Crystal & Symmetry & System & Method & Calculated Eg (direct) [eV] & experiment \\
\hline
LaLuAl2O6 & P-3m1 & +0.75% biaxial strain in the (11-20) plane & DFT-PBE & 3.549 & - \\
AlAs₆In₅ & P3m1, trigonal & constrained to the In₅AlP₆ lattice & HSE06+D3(BJ) & 1.127 & - \\
PbSSnTe & C2/m, monoclinic & +1% uniaxial deformation along [010] & DFT-HSE06 & 0.515 & - \\
Ca2ZrTiO6 & Amm2 & on the lattice of Pb2ZrTiO6 & DFT-HSE06 & 4.457 & - \\
ordered Mg₀.₂₅Zn₀.₇₅S & Pm, monoclinic & -2.4% uniaxial deformation along [010] & RPBE & 2.368 & Mg0.25Zn0.75S (alloy, P63mc): band gap 3.95 eV (film, 300 K, optical transmission) \\
ordered Ga₀.₇₅Al₀.₂₅P & Cm, monoclinic & +3% (001) biaxial strain & DFT-PBE & 1.114 & - \\
B1 lead telluride & - & - & DFT-HSE06 & 1.065 & smallest direct gap 0.32 eV (rocksalt, 300 K) \\
RuTeTi & F4̄3m, cubic & - & DFT-r2SCAN & 1.644 & - \\